Computed values

compound & space group & system & theory & remark & result & experiment \\
\hline
Ta4CoC2 & Cmcm & - & DFT (r2SCAN) & - & bulk elastic modulus 268 GPa & - \\
CuZn2AlTe4 & I-42m & - & r2SCAN+rVV10 & - & crystallographic density D$_{x}$ 5.51 g/cm^3; decomposition energy (negative if stable) 0 meV/atom; cohesive energy 3.12 eV atom⁻¹ & - \\
orthorhombic V$_{2}$FeIr & Pmmm & - & DFT (r2SCAN) & - & mean atomic volume 13 Å³ per atom & - \\
monoclinic MnIrB & Pm & - & DFT (r2SCAN) & - & net spin moment 0.2 μB per atom & - \\
triclinic Na$_{15}$Nd$_{12}$Bi$_{7}$O$_{36}$ & P1 & - & r2SCAN+rVV10 & - & mean atomic volume 16 Å³ per atom & - \\
Mo2MnAlGe5 & C2 & - & DFT (PBEsol) & - & mean atomic volume 14 Å³ per atom & - \\
rhombohedral Mn$_{3}$MoN$_{4}$ & R$\bar{3}$m & - & DFT (r2SCAN) & - & crystallographic density D$_{x}$ 6.84 g/cm^3; decomposition energy (negative if stable) 10 meV/atom; cohesive energy 4.92 eV atom⁻¹; density of states at the Fermi level 0.12 per eV per atom & - \\
triclinic CaNiMoO$_{6}$ & P$\bar{1}$ & - & r2SCAN+U & - & mean atomic volume 12 Å³ per atom & - \\
hexagonal Hf$_{3}$PtC$_{2}$(10$\bar{1}$0) slab & P6$_{3}$/mmc & - & DFT (r2SCAN) & - & work function Φ 3.9 eV & - \\
orthorhombic LaRhO$_{3}$ & - & - & r2SCAN+rVV10 & - & G 63 GPa; tensile modulus 170 GPa & - \\
monoclinic Li$_{3}$WO$_{4}$(OH) & Cc & - & DFT (r2SCAN) & - & crystallographic density D$_{x}$ 5.06 g/cm^3; cohesive energy 5.08 eV atom⁻¹ & - \\
orthorhombic Mo$_{2}$NF$_{3}$(031) slab & Amm2 & - & r2SCAN+U & may be polar & surface energy γ 0.6 J m⁻² & - \\
Ba2OsC2 & Fmmm & - & DFT (r2SCAN) & - & largest atomic magnetic moment 0.05 μ_B; net magnetization 0.05 T; Fermi-level spin polarization magnitude 10 % & - \\
monoclinic B$_{2}$S$_{3}$ & C2 & - & hybrid DFT (HSE06) & - & computed direct band gap 3.30 eV & - \\
monoclinic CuHfF$_{2}$ & P2 & - & DFT (r2SCAN) & - & crystallographic density D$_{x}$ 9.07 g/cm^3; decomposition energy (negative if stable) 126 meV/atom; cohesive energy 5.49 eV atom⁻¹; density of states at the Fermi level 0.17 per eV per atom & - \\
rhombohedral SrAl$_{2}$Sb$_{2}$O$_{7}$ & R32 & - & DFT (r2SCAN) & - & crystallographic density D$_{x}$ 4.26 g/cm^3; decomposition energy (negative if stable) 25 meV/atom; cohesive energy 5.36 eV atom⁻¹ & - \\
tetragonal MnIrAl & P4/mmm & - & DFT (r2SCAN) & - & crystallographic density D$_{x}$ 10.91 g/cm^3; decomposition energy (negative if stable) 34 meV/atom; cohesive energy 5.33 eV atom⁻¹; density of states at the Fermi level 0.34 per eV per atom & - \\
hexagonal ZnCr$_{2}$TiN$_{2}$ & P6$_{3}$/mmc & double counting: following, bands: pbesol, kelvin: 600 & PBEsol+DMFT at 600 K & - & proportion of states on the magnetic ions at the poorer edge of the DMFT band gap, defined as 0 if the gap is absent or set by a broad band 0.00 % & - \\
monoclinic LaAu$_{3}$C$_{3}$ & P2$_{1}$/m & - & DFT (r2SCAN) & - & mean atomic volume 17 Å³ per atom & - \\
TaNbOs6 & P-6m2 & - & DFT (r2SCAN) & - & net spin moment 0.0 μB per atom & - \\
orthorhombic SnGe(120) slab & Pnnm & - & DFT (r2SCAN) & - & work function Φ 4.6 eV & - \\
Fe2CoNi2Pt & P4/mmm & (101) surface & DFT (r2SCAN) & - & work function Φ 4.5 eV & - \\
CrGeTe3 & Fdd2 & - & r2SCAN+rVV10 & - & crystallographic density D$_{x}$ 6.00 g/cm^3; decomposition energy (negative if stable) 81 meV/atom; cohesive energy 3.28 eV atom⁻¹ & CrGeTe3 (trigonal, R-3): density 6.091 g/cm³ (293 K, calculated from X-ray cell) \\
orthorhombic CoPd$_{5}$Si$_{2}$(001) slab & Pmc2$_{1}$ & - & DFT (r2SCAN) & - & surface energy γ 1.7 J m⁻² & - \\
trigonal Mo$_{4}$Tc$_{6}$O$_{27}$ & P$\bar{3}$m1 & - & r2SCAN+U & - & mean atomic volume 19 Å³ per atom & - \\
orthorhombic CaY$_{2}$H$_{6}$ & Immm & - & DFT (r2SCAN) & - & formation energy per atom -0.7 eV atom⁻¹ & - \\
tetragonal Nb$_{2}$In & I4/mmm & - & DFT (r2SCAN) & - & crystallographic density D$_{x}$ 8.59 g/cm^3; cohesive energy 5.14 eV atom⁻¹; density of states at the Fermi level 0.681 per eV per atom & - \\
MnAu & P4/mmm & - & DFT (r2SCAN) & - & largest atomic magnetic moment 4.20 μ_B; net magnetization 0.00 T; Fermi-level spin polarization magnitude 0.00 %; FM stabilisation energy against the most favourable competing order -114.7 meV per magnetic atom & ordered moment 4.6 μB (CsCl type, tetragonally distorted at room temperature, for Mn, extrapolated to 0 K) \\
tetragonal Sr$_{2}$LaO$_{3}$ & I4/mmm & - & DFT (r2SCAN) & - & formation energy per atom -3.0 eV atom⁻¹ & - \\
trigonal Sn$_{3}$SbAs & P3m1 & - & r2SCAN+rVV10 & - & mean atomic volume 27 Å³ per atom & - \\
orthorhombic WO$_{2}$ & Pbcn & - & r2SCAN+U & - & mean atomic volume 12 Å³ per atom & WO2 (P21/c): volume 11.09 Å³/atom (diffraction) \\
La3MoS6 & Pmc21 & - & r2SCAN+rVV10 & - & mean atomic volume 22 Å³ per atom & - \\